First-principles data

Ta5N6 in P63/mcm, +1% biaxial strain in the (0001) plane
functional: PET-MAD-S 1.6 (machine-learned potential)
average volume per atom: 11 Å^3/atom
experimental value: unstrained Ta5N6 (P63/mcm): volume = 10.92 Å³/atom (diffraction)

CdGeO3 in #167
functional: DFT-PBEsol
Debye temperature from elastic constants: 538.8 K

In3SbS2Se4 in #8, [100] axis strained uniaxially by +1.5%
functional: PBE+D3(BJ)
average volume per atom: 25 Å^3/atom

ordered Si0.5Ge2.5N4 in #6, biaxial ε_∥ = -1.5%, (001) plane
functional: DFT-r2SCAN
average volume per atom: 12 Å^3/atom

La2Au3Sb in #25, biaxial ε_∥ = +0.5%, (001) plane
functional: DFT-PBE
longest center-to-vertex distance in the Sb coordination polyhedron: 2.780 angstrom
strain along the (001) plane normal: -0.455 %

VNCl in Cmmm, at 6 GPa
functional: LAK
N(E) within ~0.2 eV of E_F: 0.190 states/eV per atom
degree of spin polarisation around E_F: 44.92 %
largest atomic spin magnetic moment: 1.221 μ_B

TiNbGe2Si2 in F222
functional: LAK
N(E) within ~0.2 eV of E_F: 0.248 states/eV per atom

ordered Ta0.5Nb0.5As in #25
functional: DFT-PBEsol
N(E) within ~0.2 eV of E_F: 0.167 states/eV per atom

Cd8S2Se3Te3 in #25
functional: DFT-PBE
ρ: 6.112 g/cc
nearest-neighbor distance averaged over all atoms: 2.723 angstrom
unit-cell edge length a: 3.945 angstrom
unit-cell edge length b: 7.925 angstrom
c lattice constant: 13.76 angstrom
first-shell ⟨d⟩ at the Cd site: 2.997 angstrom

LiNbO3 in #12, [010] axis strained uniaxially by +0.8%
functional: DFT-PBEsol
hole effective mass (harmonic mean over directions): 1.485 m_0
E_strain: 0.321 meV/atom
uniaxial stress (tension positive): 1.230 GPa

ordered GaP0.2As0.8 in #8
functional: MACE-MPA-0 (machine-learned potential)
average volume per atom: 23 Å^3/atom

Ag3In2Sn in #123, [100] axis strained uniaxially by +0.75%
functional: DFT-r2SCAN
c lattice constant: 12.90 angstrom
ρ: 8.890 g/cc
nearest-neighbor distance averaged over all atoms: 3.049 angstrom
min. Ag–1NN distance: 3.037 angstrom
longest center-to-vertex distance in the Ag coordination polyhedron: 3.157 angstrom
average Poisson strain: -0.309 %

InAl2Sb3 in #156, [1-100] axis strained uniaxially by +1.5%
functional: LAK
calculated smallest direct gap: 1.020 eV

β-GaS, uniaxial ε_[1-100] = +1.5%, ε_⊥ = 0
functional: PBE+D3(BJ)
calculated smallest direct gap: 1.514 eV
experimental value: unstrained GaS (hexagonal, P63/mmc): smallest direct gap = 3.05 eV

Sc2InAlN4 in P4/mmm
functional: PET-OMat-S+D3(BJ) (machine-learned potential)
formation energy: -1.3 eV per atom

TiPtSSe3 in P3m1
functional: r2SCAN+D3(BJ)
N(E) within ~0.2 eV of E_F: 0.182 states/eV per atom